| crystal | symmetry | case | experiment | functional | remark | result |
|---|---|---|---|---|---|---|
| TiTaO4 | P-4m2 | - | - | DFT-PBEsol | - | magnetic moment 0.15 μB per atom |
| CaY2FeO6 | R-3 | - | - | DFT-PBEsol | - | calculated band gap 0.00 eV |
| Cr4OF11 | C2 | - | - | PBE+U | - | lattice constant a 9.369 Å; lattice constant b 5.114 Å; lattice constant c 8.772 Å; β of the conventional cell 107.4 ° |
| Bh-ordered CoPt | - | - | CoPt (tetragonal, P4/mmm): saturation moment per atom = 1.18 μB | LAK | - | magnetic moment 1.17 μB per atom |
| BST50 (BaSrTi2O6) | Fm-3m | (001)-plane biaxial strain: -2.4% | - | DFT-PBEsol | - | density 5.848 g/cm³; mean distance to the nearest neighbour 2.097 Å; shortest distance from Ba to its first shell of neighbours 2.718 Å; longest distance from Ba to its first shell of neighbours 2.775 Å; strain normal to the (001) plane 1.687 % |
| TiMoSe3Te | - | atomically thin sheet | - | DFT-PBEsol | doubtful | work function 5.54 eV |
| In2TeS | Fmmm | -0.8% uniaxial strain along [001] | - | PBE0 | - | calculated smallest direct gap 0.857 eV |
| BaSrTa2O6 | Amm2 | - | - | DFT-PBE | doubtful | density of states at the Fermi level 0.256 states/eV per atom |
| BaSrZr2O6 | Fm-3m | - | - | HSE06@PBE | - | calculated smallest direct gap 5.148 eV |
| VHI | P63/mmc | - | - | BLYP | doubtful: it includes the strain energy of another functional's geometry | formation energy 0.07 eV per atom |
| copper indium sulfide (CuInS2) | P3m1 | - | CuInS2 (I-42d): volume = 21.22 Å³/atom (diffraction) | PET-MAD-S 1.6 (machine-learned potential) | - | volume 21.2 Å³ per atom |
| ordered Hf0.375Ti0.625N | P4mm | - | - | BLYP | doubtful: it includes the strain energy of another functional's geometry | energy relative to the Pmmm order -5.405 meV/atom |
| Au2Ag3Cu3 | P4mm | - | - | EAM (force field) | without LO-TO splitting | highest zone-center phonon 201 cm⁻¹ |
| Zr2WMoN4 | Cm | (001)-plane biaxial strain: +0.5% | - | DFT-r2SCAN | - | volume 11.2 Å³ per atom |
| Sc2Ge2Te5 | P-3m1 | - | - | rev-vdW-DF2 | - | electron effective mass 0.46 electron masses |
| aluminum antimonide (AlSb) | - | - | volume = 28.86 Å³/atom (diffraction) | PW91 | - | volume 30.5 Å³ per atom |
| ordered CdS0.6Se0.4 | R3m | (0001)-plane biaxial strain: +3% | - | DFT (LDA) | - | volume 26.5 Å³ per atom |
| InGaAl2N4 | Pm | (010)-plane biaxial strain: -2.4% | - | DFT-PBEsol | - | electron effective mass 0.21 electron masses |
| TiPtSi | F-43m | (001)-plane biaxial strain: -1.6% | - | revPBE | - | volume 17.2 Å³ per atom |
| Au3Zn2 | R-3m | - | - | DFT-PBEsol | doubtful: it includes the strain energy of another functional's geometry | formation energy -0.04 eV per atom |
| BaFe2P2O8 | P-1 | - | BaFe2P2O8 (R-3): ordered moment = 5 μB (for Fe, powder neutron diffraction) | HSEsol | - | largest spin moment on one atom 3.679 μB |
| NiAs-type molybdenum mononitride | P63/mmc | (0001)-plane biaxial strain: -0.5% | unstrained MoN (hexagonal, ordered, P63mc): band gap = 0 eV (a metal, no gap) | DFT (LDA) | - | calculated band gap 0.00 eV |
| MnFe2PdNi8 | P4mm | uniaxial strain ε = -0.75% along [001] | - | DFT-PBE | - | lattice constant a 3.616 Å; lattice constant c 10.65 Å; density 8.854 g/cm³; mean distance to the nearest neighbour 2.509 Å; shortest distance from Pd to its first shell of neighbours 2.557 Å; longest distance from Pd to its first shell of neighbours 2.590 Å |
| full-Heusler VFe2Al | - | - | - | DFT-PBEsol | - | density of states within about 0.2 eV of the Fermi level 0.105 states/eV per atom; shear modulus (Hill average) 147.3 GPa; Young's modulus (Hill average) 366.7 GPa; elastic constant C11 445.6 GPa; elastic constant C12 136.5 GPa; elastic constant C44 142.7 GPa |
| γ-triphosphorus pentanitride | Imm2 | (001)-plane biaxial strain: -2.4% | - | DFT-PBEsol | - | hole mass (harmonic mean over directions) 0.989 m_e; energy relative to the unstrained cell 20.28 meV/atom; mean in-plane stress, positive in tension -14.85 GPa |
| RbGeBrI2 | Cm | uniaxial strain ε = +3.6% along [001] | - | GW (G0W0@PBE) | - | calculated band gap 1.45 eV |
| TiNbO4 | I-4m2 | - | - | DFT-PBE | - | magnetic moment 0.11 μB per atom |
| ordered Mg0.5Zn0.5O | P3m1 | - | Mg0.5Zn0.5O (alloy, P63mc): band gap = 4.5 eV (film) | DFT-r2SCAN | - | calculated band gap 2.24 eV |
| PdCo3GeSi3 | Pm | - | - | SevenNet-l3i5 (machine-learned potential) | - | bulk modulus 159 GPa |
| CoRuSi2Ge2 | R-3m | - | - | PET-OMat-S (machine-learned potential) | - | volume 15.1 Å³ per atom |
| manganese(II) telluride (MnTe) | P63/mmc | at 2 gigapascals | MnTe (hexagonal, P63/mmc) at ambient pressure: optical gap = 1.35 eV (80 K, optical absorption) | SCAN | - | calculated band gap 0.00 eV |
| CdZnHg2Te4 | P-42m | uniaxial strain ε = +1% along [001] | - | CHGNet 0.3.0 (machine-learned potential) | without LO-TO splitting | highest zone-center phonon 127 cm⁻¹ |